Task: estimate the PBEsol result for ScInY2N4 (scandium indium yttrium nitride) (C2/m).
Answer: heat of formation -1.36 eV/atom

Q: What does DD-PBE0+SOC give for SrBO3 (P1)?
A: The computed bandgap is 7.62 eV.

Task: estimate the PBEsol result for SrInSnH (strontium indium tin hydride) (P3m1).
Answer: Debye temperature Θ_D from the average sound velocity 253.6 K

Task: estimate the TM result for Al2PAs (Pmc21) (at 2 GPa).
Answer: average volume per atom 20.9 Å3/atom

Q: What does HSE06 give for intermetallic HfAuCu (P4/nmm)?
A: The computed bandgap is 0.00 eV.

Q: What does r²SCAN give for ScAuGe (P63mc)?
A: The average volume per atom is 18.7 Å3/atom.
Measurements on it find a volume of 18.34 Å³/atom (diffraction).

Task: estimate the PET-OMat-S+D3(BJ) (machine-learned potential) result for NaLaTe2 (R-3m).
Answer: Voigt–Reuss–Hill shear modulus 17.55 GPa, Hill-averaged Young's modulus 44.50 GPa, elastic constant C11 63.11 GPa, elastic constant C12 18.92 GPa, elastic constant C13 22.48 GPa and elastic constant C33 39.64 GPa

Task: estimate the r²SCAN result for hcp Ag (biaxially strained by -2% in the (11-20) plane).
Answer: average volume per atom 17.1 Å3/atom
Measurements on unstrained Ag (P63/mmc) find a volume of 17.81 Å³/atom (diffraction).

Task: estimate the HSE06 result for Lu3AgO6 (lutetium silver oxide) (P-1) (remark: without LO-TO splitting).
Answer: highest-frequency Γ mode without LO–TO splitting 638 1/cm

Task: estimate the HSE06 result for ZrWSn2Se4S4 (P-1).
Answer: N(E) within ~0.4 eV of E_F 0.302 states/eV per atom

Task: estimate the HSE06 result for BaIrAs2 (barium iridium arsenide) (R-3m).
Answer: average volume per atom 22.4 Å3/atom

Q: What does HISS+SOC give for Ca2ZnWO6 (calcium zinc tungsten oxide) (I4/m)?
A: The computed direct gap E_g,dir is 5.491 eV and the hole conductivity effective mass (directional harmonic mean) is 0.788 m₀.

Q: What does LDA give for ZrSn2C3 (Imm2)?
A: The computed bandgap is 1.10 eV.

Task: estimate the vdW-DF2 result for InSe (indium selenide) (C2/m) (under uniaxial strain of -3% in the [001] direction).
Answer: average volume per atom 31.9 Å3/atom

Q: What does r²SCAN+D4 give for Ba2SeH2 (P-3m1)?
A: The electron effective mass is 0.66 m₀.

Task: estimate the PBEsol result for NaBaHgSb (sodium barium mercury antimonide) (F-43m) (remark: doubtful).
Answer: static dielectric constant ε_0 36.2